compound	space group	system	method	remark	work function [eV]	measured
FePd	R-3m	(11-20) surface, 6.8 Å film	DFT (r2SCAN)	-	4.34	-
ZrCuSiAs	P4/nmm	(100) surface, 5.5 Å film	optB88-vdW	-	4.56	-
(001) delta-TiN surface	-	8.4 Å slab	RPBE	-	2.53	TiN (Fm-3m): work function = 3.75 eV
(110) tetragonal Ti₂CN surface	P4/mmm, tetragonal	6.4 Å slab	DFT (PBE)	-	3.50	-
(112̄0) rhombohedral LiMoC₂ surface	R3̄m, rhombohedral	4.6 Å slab	DFT (PBEsol)	-	4.77	-
(100) monoclinic Zr₅CN₄ surface	C2/m, monoclinic	14.0 Å slab	DFT (r2SCAN)	-	3.72	-
FeS	-	sheet	hybrid DFT (HSE06)	doubtful: this k-mesh is coarse for a metal	4.95	-
(001) rock-salt TaC surface	-	13.4 Å slab	DFT-LDA	-	3.82	work function = 4.3 eV ((001) face, experiment quoted from Aizawa)